DFT results

Calculations on CuAl2-type iron digermanide (uniaxial strain ε = -0.8% along [001]) with PET-OMat-S (machine-learned potential) yield a frequency of the lowest Γ-point optical mode (negative values denote imaginary frequencies) of 135.3 cm⁻¹. With SevenNet-l3i5+D3(BJ) (machine-learned potential), we obtain for copper(I) dicyanamide (space group Cmcm) (under biaxial strain of +2% in the (010) plane) (remark: doubtful: it relaxed to a cell whose proportions differ from the given one's by over 8%; without LO-TO splitting) a highest optical phonon frequency at Γ of 2416 cm⁻¹. Experimentally, unstrained CuC2N3 (Cmcm) has a highest zone-centre phonon of 2294 cm⁻¹ (powder, Raman and infrared spectroscopy). With DFT-PBEsol, we obtain for epsilon-Bi2O3 (space group Pccn) (+1.5% biaxial strain in the (100) plane) an ε$_{s}$ of 34. When unstrained Bi2O3 (P21/c) is measured, the static permittivity is 18.2 (298 K, at 2 MHz). With MACE-MPA-0 (machine-learned potential), we obtain for Ge$_{2}$Ni$_{3}$Ru$_{3}$Si (space group P-62m) (remark: without LO-TO splitting) a highest optical phonon frequency at Γ of 376 cm⁻¹. Calculations on ordered Sr$_{0.75}$Ca$_{0.25}$O (space group Pm-3m) (uniaxial strain ε = +0.5% along [001]) with mBEEF yield an average volume per atom of 17 Å3/atom. Calculations on CuGaNiPd (space group I-4m2) with DFT (r2SCAN) yield a basal-plane resistivity scaling figure of merit (ρ$_{0λ}$) of 13.39 10⁻¹⁶ Ω m² and a (ρλ)_c of 6.474 10⁻¹⁶ Ω m². With hybrid DFT (HSE06), we obtain for NPtTa$_{3}$ (space group Pmmm) a heat of formation of -0.7 eV atom⁻¹. With r²SCAN-L, we obtain for antiperovskite SnY3C a heat of formation of -0.8 eV atom⁻¹.